Computed values

Formula; Symmetry; Case; Theory; Result; experiment
Sr4CaZn; P4/mmm; -; r2SCAN meta-GGA; formation energy -0.1 eV atom⁻¹; -
BeZn2SSe2 (100); Imm2; 5.7 Å film; HLE17; CBM depth below vacuum 4.2 eV; -
Cu2ZnCdGa2S6; P1; -; PET-OMat-S (machine-learned potential); "shear sound speed (polycrystalline) 2.625 km s⁻¹; elastic-constant Debye temperature TD 320.0 K"; -
InGaB2As4 (010); P1; 9.2 Å film; BEEF-vdW; ionisation energy 5.2 eV; -
V2Rh9Al intermetallic; P4/mmm; Zn substitutional on Al, 1 in 4; HISS; N(E) within ~0.4 eV of EF 0.458 states/eV per atom; -
barium yttrium palladium antimonide (Ba2YPd3Sb4); C222; Pb substitutional on Sb (site 2 of 3), 1 in 12; HSE06 hybrid DFT; N(E) within ~0.4 eV of EF 0.329 states/eV per atom; -
Sc5PdGa4 intermetallic; P4/mmm; -; PET-OMAD-S (machine-learned potential); mean atomic volume 18 Å³ per atom; -
SrCaY4O8; F-43m; -; HSE06 hybrid DFT; computed electronic band gap 5.6 eV; -
Ga2SeS; R3m; 2D slab, 4 layers; rev-vdW-DF2; electron band mass 0.17 m_e; -
Cd5STe4; Cm; -; PET-OMat-S+D3(BJ) (machine-learned potential); formation energy -0.4 eV atom⁻¹; -
TaMoWAl; I4/mmm; -; r2SCAN meta-GGA; "N(E) within ~0.4 eV of EF 0.823 states/eV per atom; arithmetic mean of the Voigt and Reuss shear moduli 62.45 GPa; Young's modulus (Voigt–Reuss–Hill average) 170.1 GPa; alloy formation enthalpy from the P4/mmm parent compounds Ta2WAl and Mo2WAl 52.56 meV atom⁻¹; isotropic Poisson ratio (VRH) 0.362; polycrystalline longitudinal sound velocity 4.803 km s⁻¹"; -
Sb2SeTe2; P2/m; 2D slab, 1 layer; HSE06+D3; computed smallest valence-to-conduction band gap at the same k-point 1.179 eV; bulk Sb2SeTe2 (alloy, R-3m): band gap 0.42 eV (98 K, FTIR)